FePb$_{2}$TaO$_{6}$ (space group #87) | PBEsol (remark: not the ground state) | V/N: 12.6 Å³ per atom
AgGaGeSe4 (space group I-4) | HSE06 | V/N: 25.7 Å³ per atom
C3H20Cl2N2O5Pt (space group P-1), at 1 GPa | LDA | V/N: 7.5 Å³ per atom [lab value: C3H20Cl2N2O5Pt (P-1) at ambient pressure: volume 9.32 Å³/atom (150 K, diffraction)]
Rb2SrSn2Te4 (space group C2/m) | r2SCAN | V/N: 39.2 Å³ per atom
PtReS4 (space group C2/m) | rev-vdW-DF2 | V/N: 18.1 Å³ per atom
Ba$_{2}$In$_{6}$Cd (space group #164) | r2SCAN | V/N: 29.7 Å³ per atom
Ni$_{7}$Pb (space group #187) | GAM (remark: doubtful) | V/N: 12.6 Å³ per atom
TaTi$_{2}$ (space group #194) | vdW-DF3-opt1 | V/N: 16.5 Å³ per atom
C$_{6}$N$_{6}$O$_{3}$ (space group #14), at 2 gigapascals | rVV10 | V/N: 11.6 Å³ per atom [lab value: C6N6O3 (P21/c) at ambient pressure: volume 13.90 Å³/atom (293 K, diffraction)]
Hf$_{2}$TiW$_{3}$C$_{2}$ (space group #156), +1.5% isotropic strain within the (0001) plane | r2SCAN | V/N: 15.2 Å³ per atom
Pb$_{2}$ZnWO$_{6}$ (space group #87) | r2SCAN | V/N: 12.8 Å³ per atom
C$_{6}$FI$_{2}$N$_{3}$O$_{6}$ (space group #5) | PET-OMat-S+D3(BJ) (machine-learned potential) | V/N: 15.5 Å³ per atom
C$_{18}$H$_{12}$F$_{4}$ (space group #2), +1% uniaxial deformation along [010] | HSE06+D3 | V/N: 10.2 Å³ per atom [lab value: unstrained C18H12F4 (P-1): volume 10.41 Å³/atom (183 K, diffraction)]
MgCdBe$_{2}$Te$_{4}$ (space group #156) | r²SCANh | V/N: 28.1 Å³ per atom
NiAuPd$_{3}$Ag (space group #187) | r2SCAN | V/N: 15.4 Å³ per atom
Pt$_{2}$NiAgCo$_{8}$ (space group #10) | MACE-MPA-0 (machine-learned potential) | V/N: 12.4 Å³ per atom